First-principles data

- YSc2N3 [I4/mmm], +2.4% biaxial strain in the (001) plane: PET-OMat-S (machine-learned potential) (remark: without LO-TO splitting) maximum zone-center phonon frequency (no LO-TO splitting) 584 cm^-1
- spinel CdAl2O4: LDA (remark: without LO-TO splitting) maximum zone-center phonon frequency (no LO-TO splitting) 788 cm^-1
- InSc5GaN7 [Cm]: PET-OMat-S+D3(BJ) (machine-learned potential) (remark: without LO-TO splitting) maximum zone-center phonon frequency (no LO-TO splitting) 644 cm^-1
- NaCu3OS [No. 160]: MACE-MPA-0 (machine-learned potential) (remark: without LO-TO splitting) maximum zone-center phonon frequency (no LO-TO splitting) 560 cm^-1
- Pd2AuAg [No. 12]: vdW-DF-cx (remark: without LO-TO splitting) maximum zone-center phonon frequency (no LO-TO splitting) 208 cm^-1
- WZ GaAs, -2.25% strain along [11-20], no Poisson relaxation: r²SCAN (remark: without LO-TO splitting) maximum zone-center phonon frequency (no LO-TO splitting) 280 cm^-1 [expt.: GaAs (P63mc): highest zone-centre phonon = 267 cm⁻¹ (nanostructure, Raman scattering at room temperature)]
- Ba2SbNbSe6 [No. 164]: PET-MAD-S 1.6 (machine-learned potential) (remark: without LO-TO splitting) maximum zone-center phonon frequency (no LO-TO splitting) 259 cm^-1
- BC2N [No. 17], -1% strain applied along the [001] axis: PBEsol (remark: without LO-TO splitting) maximum zone-center phonon frequency (no LO-TO splitting) 1250 cm^-1
- Ga4Te2SeS [No. 6]: PBE+D3(BJ) (remark: without LO-TO splitting) maximum zone-center phonon frequency (no LO-TO splitting) 307 cm^-1
- TiAl [No. 187]: PBEsol (remark: without LO-TO splitting) maximum zone-center phonon frequency (no LO-TO splitting) 344 cm^-1
- ilmenite-type MgGeO3: rigid-ion Morse (force field) (remark: without LO-TO splitting) maximum zone-center phonon frequency (no LO-TO splitting) 864 cm^-1 [expt.: highest zone-centre phonon = 722 cm⁻¹ (powder, Raman and infrared spectroscopy)]
- NbHfO4 [No. 65], constrained to the NbTiO4 lattice: PBE (remark: without LO-TO splitting) maximum zone-center phonon frequency (no LO-TO splitting) 845 cm^-1
- tetragonal PtS, (001) biaxial strain, ε = +0.75%: PET-MAD-S 1.6 (machine-learned potential) (remark: without LO-TO splitting) maximum zone-center phonon frequency (no LO-TO splitting) 475 cm^-1
- Bi2RuFeO6 [No. 146]: SevenNet-l3i5 (machine-learned potential) (remark: without LO-TO splitting) maximum zone-center phonon frequency (no LO-TO splitting) 527 cm^-1
- In6P5N [No. 157]: GFN1-xTB (tight binding) (remark: without LO-TO splitting) maximum zone-center phonon frequency (no LO-TO splitting) 392 cm^-1
- Zr4S7Se [No. 156]: PET-MAD-S 1.6+D3(BJ) (machine-learned potential) (remark: without LO-TO splitting) maximum zone-center phonon frequency (no LO-TO splitting) 347 cm^-1